First-principles data

[HSE06+D3] PbS (lead sulphide) (Cmcm): volume per atom = 24.6 Å^3/atom [measured: PbS (Fm-3m): volume 26.06 Å³/atom (250 K, diffraction)]
[HSE06] MgAl3As3Te (Pmc2_1): calculated Eg (direct) = 2.30 eV
[r2SCAN+rVV10] MoB6O12 (R-3): volume per atom = 10.8 Å^3/atom
[r2SCAN] Ta2NbN3 (Cmcm): volume per atom = 10.6 Å^3/atom
[revTPSS] Ni2Ga2Si (P3m1): ΔEf = -0.44 eV atom⁻¹
[r2SCAN] La3AsS3 (R3c), neutral S vacancy defect (Vac_S), S-rich: E_f = 4.47 eV
[r2SCAN+rVV10] GdBi31O16Se32 (P1) (remark: the magnetic order is undecided): highest magnetic moment on any atom = 6.87 Bohr magnetons, volume magnetization μ0M = 0.04 T, E(lowest non-FM order) − E(FM) = 0.0 meV per magnetic atom
[r2SCAN] Ni5CuGe3 (P6_3/mcm): mass density = 9.08 g/cm3, formation energy with respect to competing phases = 42 meV/atom, E_coh = 4.51 eV atom⁻¹, DOS(EF) = 0.44 per eV per atom
[r2SCAN] TiV47Ga15BC16 (P1): mass density = 6.44 g/cm3, formation energy with respect to competing phases = 30 meV/atom, E_coh = 5.43 eV atom⁻¹, DOS(EF) = 0.54 per eV per atom
[r2SCAN] Cs2Cd2O3 (P2_1/c): bulk modulus K = 58 GPa
[r2SCAN] Ag8InAl6TcF32 (P-1): rigidity modulus = 20 GPa, Young's modulus = 54 GPa
[r2SCAN] (112)-oriented PrPdGa2 surface (Cmcm): work function φ = 3.66 eV
[r2SCAN+rVV10] NaMgB13C (Ima2): bulk modulus K = 187 GPa
[r2SCAN+rVV10] Mg4Sc5In3S16 (R-3m): volume per atom = 21.7 Å^3/atom
[r2SCAN] NaBC (P6_3/mmc): volume per atom = 9.4 Å^3/atom
[r2SCAN] (111)-oriented CeCu4Cd surface (F-43m): molecular CH4 adsorption energy (DFT, r2SCAN) = -0.32 eV